crystal  space group  case  observed  theory  remark  result
TeSe2  C2  -  -  PET-OMat-S+D3(BJ) (machine-learned potential)  doubtful: it relaxed to a cell whose proportions differ from the given one's by over 8%  volume 26.9 Å³ per atom
Ir2PtNiAl2 intermetallic  P4mm  on the lattice of Co2PtNiAl2  -  WC  -  density of states within about 0.2 eV of the Fermi level 0.652 states/eV per atom
platinum germanide (Pt2Ge)  I4/mmm  -  -  DFT-PBEsol  -  lowest optical phonon at the zone centre (negative if imaginary) 107.9 cm⁻¹
InScNa2I4Br2  P-1  -  -  SevenNet-l3i5 (machine-learned potential)  -  lowest optical phonon at the zone centre (negative if imaginary) 29.99 cm⁻¹
L11 PtCu  R-3m  at 3 GPa  -  MEAM (force field)  -  lowest optical phonon at the zone centre (negative if imaginary) 101.1 cm⁻¹
CsZnAlF6  P312  -  -  DSH  -  computed smallest direct gap 12.44 eV
Hg6MgSe6Te  R3m  -  -  DFT-r2SCAN  -  formation energy -0.37 eV per atom
CuAcOTe  P4/nmm  -1% biaxial strain in the (001) plane  -  DFT-PBEsol  doubtful  mean electronic relative permittivity 8.661; long-wavelength refractive index (mean over directions) 2.943
PtLaGeN  P4/nmm  -  -  TM  -  density of states within about 0.2 eV of the Fermi level 0.352 states/eV per atom
LiTaPtCd intermetallic  F-43m  -  -  PET-OMat-S (machine-learned potential)  -  formation energy -0.29 eV per atom
zirconium selenide (ZrSe3)  P2_1/m  +3% biaxial strain in the (001) plane, other dimensions held  -  SCAN+rVV10  -  computed smallest direct gap 1.180 eV
TiAl3-type Pd3Ta  -  +3% biaxial strain in the (001) plane  unstrained Pd3Ta (I4/mmm): volume = 15.01 Å³/atom (diffraction)  DFT-HSE06  -  volume 15.5 Å³ per atom
ZnPbSeTe  R3m  -  -  PBEsol+D3(BJ)  -  formation energy -0.18 eV per atom
Ag2CdI4  I-42m  -  -  OFR2  -  computed band gap 1.89 eV
lithium tantalum oxide (Li7TaO6)  R3  +2.4% uniaxial strain along [0001]  -  DFT-r2SCAN  -  mean transverse strain -0.642 %
scandium gallium aluminum nitride (ScGa2AlN4)  Pmm2  -  -  SevenNet-l3i5 (machine-learned potential)  without LO-TO splitting  highest zone-center phonon 708 cm⁻¹